DFT results

## Ba2AuBi [Fm-3m]
evGW0 from r2SCAN results
minimum direct band gap (evGW0): 1.44 eV

## TlBSe3 [Cc]
evGW0 from r2SCAN results
minimum direct band gap (evGW0): 2.58 eV

## MgZrN2 [I41/amd]
evGW0 from r2SCAN results
minimum direct band gap (evGW0): 1.73 eV

## Ag2MgSiSeS3 [Cm]
evGW0 from r2SCAN results
minimum direct band gap (evGW0): 2.92 eV

## ordered MgTe0.5Se0.5 [I-42d]
evGW0 from r2SCAN results
minimum direct band gap (evGW0): 4.27 eV

## MgIn2GeN4 [I-42m]
evGW0 from r2SCAN results
minimum direct band gap (evGW0): 2.19 eV

## Nowotny–Juza LiMgAs
evGW0 from r2SCAN results
minimum direct band gap (evGW0): 3.16 eV

## ScPS4 [P-1]
evGW0 from r2SCAN results
minimum direct band gap (evGW0): 3.77 eV

## Mg2Pb2As3P [C2]
evGW0 from r2SCAN results
minimum direct band gap (evGW0): 0.68 eV

## Pd(NO3)2 [P21/c]
evGW0 from r2SCAN results
minimum direct band gap (evGW0): 4.41 eV

## NaCaIrH6 [F-43m]
evGW0 from r2SCAN results
minimum direct band gap (evGW0): 5.89 eV

## Bi14MoO24 [P1]
evGW0 from r2SCAN results
minimum direct band gap (evGW0): 4.29 eV

## HgZn2Te3 [Cc]
evGW0 from r2SCAN results
minimum direct band gap (evGW0): 1.66 eV

## Sc2Ti2O7 [Fd-3m]
evGW0 from r2SCAN results
minimum direct band gap (evGW0): 4.54 eV

## MgGa2SiN4 [I-42m]
evGW0 from r2SCAN results
minimum direct band gap (evGW0): 5.01 eV

## TiS2 [P-3m1]
evGW0 from r2SCAN results
minimum direct band gap (evGW0): 1.41 eV

## MgZn2O3 [Imm2]
evGW0 from r2SCAN results
minimum direct band gap (evGW0): 4.23 eV
experiment: MgZn2O3 (alloy, P63mc): band gap = 3.99 eV (film, optical transmission)

## BiScO4 [P2/c]
evGW0 from r2SCAN results
minimum direct band gap (evGW0): 3.22 eV

## β-ZnP2 [P21/c]
evGW0 from r2SCAN results
minimum direct band gap (evGW0): 1.66 eV
experiment: band gap = 1.6 eV (a direct gap, at an unstated temperature, from exciton absorption spectra)

## BaY2S4 [Pnma]
evGW0 from r2SCAN results
minimum direct band gap (evGW0): 3.49 eV

## chalcopyrite MgGeP2
evGW0 from r2SCAN results
minimum direct band gap (evGW0): 2.40 eV
experiment: MgGeP2 (sphalerite, F-43m): band gap = 2.0 eV

## Ag2HgSiSeS3 [Cm]
evGW0 from r2SCAN results
minimum direct band gap (evGW0): 1.74 eV

## Bi3SbTe6 [P21/m]
evGW0 from r2SCAN results
minimum direct band gap (evGW0): 1.10 eV

## CaPt3O6 [Cmmm]
evGW0 from r2SCAN results
minimum direct band gap (evGW0): 1.15 eV

## BiGeTe3 [P-31m]
evGW0 from r2SCAN results
minimum direct band gap (evGW0): 0.96 eV

## HgBeTe2 [I-42d]
evGW0 from r2SCAN results
minimum direct band gap (evGW0): 2.09 eV

## GeNb2O6 [C2/c]
evGW0 from r2SCAN results
minimum direct band gap (evGW0): 3.67 eV

## Zn4Ti5GeO16 [Cm]
evGW0 from r2SCAN results
minimum direct band gap (evGW0): 4.74 eV

## Mg2Ge3O8 [C2/m]
evGW0 from r2SCAN results
minimum direct band gap (evGW0): 6.92 eV

## MgZn2Se3 [Cc]
evGW0 from r2SCAN results
minimum direct band gap (evGW0): 3.50 eV

## ordered Ba0.5Ca0.5O2 [P4/mmm]
evGW0 from r2SCAN results
minimum direct band gap (evGW0): 5.90 eV

## InVO4 [Cmcm]
evGW0 from r2SCAN results
minimum direct band gap (evGW0): 5.83 eV